Simulation summary

EuIr2Si2 (space group I4/mmm, no. 139) was studied in RPBE, where its lattice constant a equals 4.140 Å and its lattice constant c equals 10.273 Å. When it is measured, a = 4.066, c = 10.022 Å (10 K, synchrotron powder diffraction). Within optB86b-vdW, Cd3As2 (space group I41/acd, no. 142) is found to have a lattice constant a of 12.714 Å and a lattice constant c of 25.651 Å. Experimentally, it has a = 12.653, c = 25.458 Å (centered tetragonal, single crystal, X-ray diffraction). YCl3 (space group C2/m) was studied in LAK, where its lattice constant a equals 6.965 Å, its lattice constant b equals 11.981 Å, its lattice constant c equals 6.325 Å and its cell angle β equals 111.22 degrees. In experiments on it, a = 6.92, b = 11.94, c = 6.44 Å (diffraction, on the paper's own axes). CaCl2-type CaBr2 (space group Pnnm) was studied in AM05, where its lattice constant a equals 6.641 Å, its lattice constant b equals 6.899 Å and its lattice constant c equals 4.342 Å. When it is measured, a = 6.584, b = 6.871, c = 4.342 Å (diffraction, on the paper's own axes). CrF2 (space group P21/c, no. 14) was studied in r2SCAN-L, where its lattice constant a equals 3.638 Å, its lattice constant b equals 4.653 Å, its lattice constant c equals 5.496 Å and its cell angle β equals 120.97 degrees. Measurements on it find a = 3.505 Å (diffraction cell quoted from ICSD 31827, on the paper's own axes). KBaB5O9 (space group P21/c, no. 14) was studied in optB86b-vdW, where its lattice constant a equals 6.700 Å, its lattice constant b equals 14.465 Å, its lattice constant c equals 8.391 Å and its cell angle β equals 104.66 degrees. Heusler Ru2MnSi was studied in DFT-PBEsol, where its lattice constant a equals 5.846 Å. As measured, Ru2MnSi (Fm-3m) has a = 5.887 Å (L21, 298 K). cubic perovskite LiBaF3 was studied in DFT-PBE, where its lattice constant a equals 4.036 Å. Measurements on it find a = 3.996 Å (inverse cubic perovskite, X-ray powder diffraction). Ca2N (space group R-3m, no. 166) was studied in B3LYP, where its lattice constant a equals 3.620 Å and its lattice constant c equals 19.397 Å. Experimentally, it has a = 3.624, c = 19.1 Å (powder diffraction). Bi12TiO20 (space group I23, no. 197) was studied in r2SCAN+rVV10, where its lattice constant a equals 10.138 Å. When Bi12TiO20 (I23) is measured, a = 10.176 Å (γ, bcc sillenite). PbCu2O2 (space group C2/c, no. 15) was studied in DFT-PBE, where its lattice constant a equals 8.249 Å, its lattice constant b equals 8.473 Å, its lattice constant c equals 6.089 Å and its cell angle β equals 132.16 degrees. In experiments on it, a = 8.223, b = 8.289, c = 6.015 Å (diffraction, on the paper's own axes). phenacite (Be2SiO4) was studied in DFT-r2SCAN, where its lattice constant a equals 12.458 Å and its lattice constant c equals 8.237 Å. In experiments on Be2SiO4 (R-3), a = 12.485, c = 8.264 Å (diffraction). Na2O2 (space group P-62m, no. 189) was studied in DFT-r2SCAN, where its lattice constant a equals 6.141 Å and its lattice constant c equals 4.424 Å. Experiment gives it a = 6.22, c = 4.47 Å. delafossite CuFeO2 (space group R-3m) was studied in r2SCAN+rVV10, where its lattice constant a equals 3.015 Å and its lattice constant c equals 17.075 Å. When it is measured, a = 3.002 Å (delafossite, powder, microwave fired, XRD). rock-salt SrS was studied in vdW-DF-cx, where its lattice constant a equals 5.985 Å. In the lab, it shows a = 6.02 Å (298 K). CrCl3 (space group C2/m) was studied in LAK, where its lattice constant a equals 6.062 Å, its lattice constant b equals 10.488 Å, its lattice constant c equals 6.149 Å and its cell angle β equals 108.68 degrees. Measurements on CrCl3 (C2/m) find a = 5.96, b = 10.319, c = 6.116 Å (monoclinic, powder, 293 K, neutron diffraction, on the paper's own axes). Within vdW-DF3-opt2, La2O2(SO4) (space group C2/c, no. 15) is found to have a lattice constant a of 14.355 Å, a lattice constant b of 4.275 Å, a lattice constant c of 8.360 Å and a cell angle β of 107.05 degrees. In experiments on it, a = 14.362, b = 4.288, c = 8.391 Å (single crystal, single-crystal diffraction, on the paper's own axes). TlCl (space group Pm-3m) was studied in vdW-DF2, where its lattice constant a equals 3.981 Å. As measured, TlCl (Pm-3m) has a = 3.83 Å (CsCl type, 298 K). orthorhombic I was studied in DFT-PBE (remark: it relaxed far from the starting structure), where its lattice constant a equals 9.134 Å, its lattice constant b equals 4.615 Å and its lattice constant c equals 9.827 Å. When it is measured, a = 4.78, c = 9.77 Å (on the paper's own axes). B2 TiOs was studied in r2SCANh, where its lattice constant a equals 3.076 Å. As measured, it has a = 3.077 Å (B2). Within r2SCAN+D3, Dy3Ga5O12 (space group Ia-3d) is found to have a lattice constant a of 12.233 Å. As measured, it has a = 12.32 Å (garnet). beta-HfB2O5 was studied in RPBE, where its lattice constant a equals 4.461 Å, its lattice constant b equals 7.010 Å, its lattice constant c equals 9.108 Å and its cell angle β equals 90.52 degrees. Measurements on it find a = 4.385, b = 6.906, c = 8.976 Å (X-ray diffraction, on the paper's own axes). Within PBE+D3, Cu3CdTi4O12 (space group Im-3, no. 204) is found to have a lattice constant a of 7.403 Å. In experiments on it, a = 7.384 Å (ceramic). phenacite-type Li2WO4 was studied in rev-vdW-DF2, where its lattice constant a equals 14.415 Å and its lattice constant c equals 9.619 Å. Measurements on it find a = 14.361 Å (trigonal, 300 K, powder XRD). Within DFT-r2SCAN, Lu5Si3 (space group P63/mcm, no. 193) is found to have a lattice constant a of 8.183 Å and a lattice constant c of 6.127 Å. Measurements on Lu5Si3 (P63/mcm) find a = 8.21 Å. Within r2SCAN+D4, carlinite (Tl2S) is found to have a lattice constant a of 12.263 Å and a lattice constant c of 18.413 Å. In the lab, it shows a = 12.12, c = 18.175 Å (carlinite). EuZn2P2 (space group P-3m1) was studied in PBE+D3, where its lattice constant a equals 4.024 Å and its lattice constant c equals 6.742 Å. When it is measured, a = 4.086, c = 7.006 Å (single crystal, 293 K, single-crystal XRD). Within revPBE+D3, Na3As-type Na3Sb is found to have a lattice constant a of 5.228 Å and a lattice constant c of 9.243 Å. Experimentally, it has a = 5.366 Å. Within BLYP, pseudowollastonite-type SrSiO3 is found to have a lattice constant a of 12.587 Å, a lattice constant b of 7.295 Å, a lattice constant c of 11.070 Å and a cell angle β of 111.64 degrees. Measurements on it find a = 12.305, b = 7.129, c = 10.861 Å (single crystal, single-crystal diffraction, on the paper's own axes). Within DFT-PBE, β-Na2S2 is found to have a lattice constant a of 4.512 Å. Experimentally, Na2S2 (P63/mmc) has a = 4.494, c = 10.228 Å (β, Li2O2 type, X-ray diffraction). Within optB86b-vdW, CsCu2I3 (space group Cmcm, no. 63) is found to have a lattice constant a of 10.013 Å, a lattice constant b of 13.084 Å and a lattice constant c of 6.229 Å. When CsCu2I3 (Cmcm) is measured, a = 10.505, b = 13.147, c = 6.072 Å (diffraction, on the paper's own axes). Within DFT-PBEsol, tetragonal BiOI (space group P4/nmm, no. 129) is found to have a lattice constant a of 3.978 Å and a lattice constant c of 9.312 Å. In experiments on BiOI (P4/nmm), a = 3.984, c = 9.128 Å (tetragonal).